Calculated properties

Calculations on Ga2S3 in I41md (-2% uniaxial strain along [001]) with r2SCAN yield a directional harmonic mean hole mass ⟨1/mh*⟩⁻¹ of 0.680 m0, a total energy per atom referenced to zero strain of 1.925 meV/atom and a uniaxial normal stress (compression negative) of -1.110 GPa.
Calculations on C4H4N2O3 in P-1 with r2SCAN+D3(BJ) (remark: doubtful) yield a directional harmonic mean hole mass ⟨1/mh*⟩⁻¹ of 4.190 m0.
With vdW-DF, we obtain for BaSrMnO4 in I4mm a directional harmonic mean hole mass ⟨1/mh*⟩⁻¹ of 1.919 m0 and a largest single-site spin moment (m_max) of 2.478 Bohr magnetons.
Calculations on AsCl₅ in C2/m (P = 1.5 GPa) with rev-vdW-DF2 (remark: doubtful) yield a directional harmonic mean hole mass ⟨1/mh*⟩⁻¹ of 1.466 m0.
Calculations on C₄H₅N₃O₂ in P1 with LDA yield a directional harmonic mean hole mass ⟨1/mh*⟩⁻¹ of 1.732 m0.
With r2SCAN, we obtain for AuAl₂S₃I in Cm a directional harmonic mean hole mass ⟨1/mh*⟩⁻¹ of 1.536 m0.
With WC, we obtain for orthorhombic BaTiO₃ (remark: doubtful) a directional harmonic mean hole mass ⟨1/mh*⟩⁻¹ of 1.145 m0.
Calculations on ZnLuAlSe₄ in I4̄ with PBEsol (remark: doubtful) yield a directional harmonic mean hole mass ⟨1/mh*⟩⁻¹ of 1.308 m0.
Calculations on AgGa2S3I in Cm with LDA yield a directional harmonic mean hole mass ⟨1/mh*⟩⁻¹ of 0.900 m0.
With rev-vdW-DF2, we obtain for SiBr4 in I-43m (at 0.5 GPa) a directional harmonic mean hole mass ⟨1/mh*⟩⁻¹ of 1.357 m0.
Calculations on C28H12F4N4O2S2 in P-1 (at 4 GPa) with r2SCAN+D4 (remark: doubtful) yield a directional harmonic mean hole mass ⟨1/mh*⟩⁻¹ of 0.891 m0.
Calculations on CuMnO₂ in P1̄ (+2% [100] uniaxial strain) with vdW-DF2 yield a directional harmonic mean hole mass ⟨1/mh*⟩⁻¹ of 1.857 m0 and a largest single-site spin moment (m_max) of 3.502 Bohr magnetons. Experimentally, unstrained CuMnO2 (triclinic, magnetically ordered, P-1) has an ordered moment of 3.05 μB (powder, for Mn, earlier neutron diffraction).
With rSCAN, we obtain for RbSc₂TlSe₄ in P6̄m2 (fixed RbY₂TlSe₄ cell) a directional harmonic mean hole mass ⟨1/mh*⟩⁻¹ of 0.674 m0.
With r2SCAN, we obtain for MgTl2CdF6 in P4/mmm (at 12 GPa) (remark: doubtful) a directional harmonic mean hole mass ⟨1/mh*⟩⁻¹ of 0.824 m0.
With LDA, we obtain for Ag₂AuGaF₆ in C2/m (remark: doubtful) a directional harmonic mean hole mass ⟨1/mh*⟩⁻¹ of 1.721 m0.
With PBEsol, we obtain for PbAg₂GeO₄ in I222 (P = 12 GPa) a directional harmonic mean hole mass ⟨1/mh*⟩⁻¹ of 0.780 m0.
With rVV10, we obtain for C₁₄H₁₂Br₄ in P1̄ (P = 1.5 GPa) a directional harmonic mean hole mass ⟨1/mh*⟩⁻¹ of 1.151 m0.
With HSE06, we obtain for Rb₂NaLaF₆ in I4/m (remark: doubtful) a directional harmonic mean hole mass ⟨1/mh*⟩⁻¹ of 6.886 m0.
With r2SCAN, we obtain for NbVO5 in Cc a directional harmonic mean hole mass ⟨1/mh*⟩⁻¹ of 2.603 m0.
With PBEsol, we obtain for CaMg2S3 in C2/m a directional harmonic mean hole mass ⟨1/mh*⟩⁻¹ of 0.561 m0, a Hill-averaged shear modulus GH of 46.46 GPa, a Young's modulus (Voigt–Reuss–Hill average) of 114.5 GPa, an ω_max(Γ) of the simulation cell of 329.2 cm^-1, an energy relative to the ordered Immm structure of -8.784 meV/atom and a Poisson's ratio (Hill) of 0.232.
Calculations on SiO₂ in P2₁/c (biaxially strained by -2.25% in the (100) plane, cell otherwise fixed) with rev-vdW-DF2 yield a directional harmonic mean hole mass ⟨1/mh*⟩⁻¹ of 2.970 m0.
Calculations on CdHfO₃ in R3̄ (fixed CaHfO₃ cell) with HSE06 (remark: doubtful) yield a directional harmonic mean hole mass ⟨1/mh*⟩⁻¹ of 1.816 m0.
With LDA, we obtain for N in P6₃/mmc (biaxially strained by +2% in the (0001) plane, cell otherwise fixed) a directional harmonic mean hole mass ⟨1/mh*⟩⁻¹ of 2.503 m0, a total energy per atom referenced to zero strain of -0.481 meV/atom and an average in-plane normal stress (+ tensile, − compressive) of 0.181 GPa.
Calculations on Cs₃Cl₂Br in P6̄m2 (+0.8% [0001] uniaxial strain) with PBEsol (remark: doubtful) yield a directional harmonic mean hole mass ⟨1/mh*⟩⁻¹ of 3.943 m0.